DFT results

Q: What does SevenNet-l3i5+D3(BJ) (machine-learned potential) give for ordered Sn0.5Ge0.5Sb2Se4 (P1, triclinic)?
A: The Hill shear modulus is 13.39 GPa and the E_Hill is 35.16 GPa.

Q: What does r²SCAN+rVV10 give for Pb2LaNbO6 (Pmm2, orthorhombic) (remark: doubtful)?
A: The m_h* (harmonic average over directions) is 0.919 m_0.

Q: What does optB88-vdW give for 4H-Ge?
A: The average volume per atom is 24.3 A^3/atom.
Experimentally, Ge (Fd-3m) has a volume of 22.63 Å³/atom (298 K, diffraction).

Task: estimate the PBEsol+D3 result for ordered GaTe0.5Se0.5 (R3m, rhombohedral) ((0001) biaxial strain, ε_∥ = -2.25%, ε_⊥ = 0) (remark: without LO-TO splitting).
Answer: highest phonon wavenumber at q = 0 (without LO–TO splitting) 316 cm^-1

Task: estimate the r²SCAN+rVV10 result for CSi3 (P3m1) (+1% biaxial strain in the (0001) plane).
Answer: electronic density of states near the Fermi level (within about 0.2 eV) 0.138 states/eV per atom

Q: What does PBEsol give for Si8C5Ge3 (Pm) (at 10 GPa)?
A: The electronic density of states near the Fermi level (within about 0.4 eV) is 0.184 states/eV per atom.

Q: What does PBEsol give for Pd3AuSn2 (P-3m1) (+1% uniaxial strain along [1-100])?
A: The electronic density of states near the Fermi level (within about 0.2 eV) is 0.357 states/eV per atom, the strain energy is 0.430 meV per atom and the longitudinal stress in uniaxial tension (+) or compression (−) is 0.797 GPa.

Q: What does rSCAN give for ordered Si0.5Ge0.5 (Pmma, orthorhombic) (biaxial ε_∥ = -1%, (100) plane) (remark: without LO-TO splitting)?
A: The highest phonon wavenumber at q = 0 (without LO–TO splitting) is 490 cm^-1.
Experimentally, Si0.5Ge0.5 (diamond-type random alloy, Fd-3m) has a highest zone-centre phonon of 490 cm⁻¹ (film, 300 K, Raman scattering).

Q: What does r²SCAN give for pyrochlore Y2Zr2O7 (biaxial ε_∥ = -2.4%, (001) plane)?
A: The D_calc is 5.609 g/cm^3, the ⟨d_NN⟩ is 2.115 angstrom, the d_min(O–first shell) is 2.063 angstrom, the distance from O to its farthest first-shell neighbor is 2.248 angstrom and the strain along the (001) plane normal is 1.630 %.

Task: estimate the PBE+D3(BJ) result for ordered W0.5Mo0.5SeTe (P-6m2, hexagonal) (biaxial ε_∥ = +2.4%, (0001) plane).
Answer: strain along the (0001) plane normal -0.977 %

Q: What does PBE+D3(BJ) give for vacancy-ordered double perovskite Cs2SnCl6 (Fm-3m, cubic) (remark: doubtful)?
A: The m_h* (harmonic average over directions) is 2.287 m_0.

Task: estimate the PBE+D3 result for Mg6Zn2BN (P4/mmm).
Answer: electronic density of states near the Fermi level (within about 0.2 eV) 0.420 states/eV per atom

Q: What does SevenNet-l3i5 (machine-learned potential) give for InGaS3 (R32, rhombohedral) (biaxial ε_∥ = -0.8%, (0001) plane)?
A: The average volume per atom is 20.7 A^3/atom.

Task: estimate the SevenNet-l3i5 (machine-learned potential) result for Pb3HfTi2O9 (P-3m1, trigonal).
Answer: average volume per atom 13.3 A^3/atom

Q: What does r²SCAN give for WReSe4 (P-6m2, hexagonal)?
A: The electronic density of states near the Fermi level (within about 0.2 eV) is 0.358 states/eV per atom, the spin polarization near E_F is 86.97 % and the maximum site-projected spin moment is 0.933 Bohr magnetons.

Q: What does PBEsol give for TiN (P63/mmc, hexagonal) (keeping the MoN lattice)?
A: The magnetic moment per atom is 0.11 μB per atom.

Task: estimate the PBEsol result for NbP (F-43m, cubic).
Answer: D_calc 4.879 g/cm^3, ⟨d_NN⟩ 2.392 angstrom, lattice parameter a 5.525 angstrom and shortest distance between niobium and a neighbouring atom 2.392 angstrom
In experiments on NbP (tetragonal, I41md), the density is 6.5 g/cm³ (298 K).

Task: estimate the GFN1-xTB (tight binding) result for ordered Hf0.25Ti0.75O2 (Cm, monoclinic) ((010) biaxial strain, ε_∥ = +2.4%, ε_⊥ = 0) (remark: doubtful).
Answer: electron effective mass m* 3.18 m_0

Task: estimate the HSE06+D3(BJ) result for Mg4As2O9 (P-3c1, trigonal).
Answer: computed minimum vertical band gap 4.936 eV

Task: estimate the PBEsol result for Fe3Co2Pt (P4/mmm) (-2.25% biaxial strain in the (001) plane, other dimensions held) (remark: doubtful).
Answer: strain energy 16.21 meV per atom

Task: estimate the PET-OMat-S (machine-learned potential) result for Al2Rh (P4/mmm, tetragonal) ([100]–[001] shear strain: +6.75%).
Answer: strain energy 13.59 meV per atom and σ_shear 3.781 GPa

Q: What does rev-vdW-DF2 give for PdReS4 (P2/m, monoclinic)?
A: The electronic density of states near the Fermi level (within about 0.2 eV) is 0.592 states/eV per atom.

Task: estimate the rigid-ion Morse (force field) result for MgCr2O4 (I41/amd, tetragonal) (remark: doubtful).
Answer: bulk elastic modulus 182 GPa
Experiment gives MgCr2O4 (normal spinel, Fd-3m) a bulk modulus of 182.5 GPa (literature compression study).

Task: estimate the AM05 result for Pt6GeSi2 (P31m, trigonal) (remark: doubtful: the cell's symmetry or starting geometry may have kept it from a lower structure).
Answer: electronic density of states near the Fermi level (within about 0.2 eV) 0.183 states/eV per atom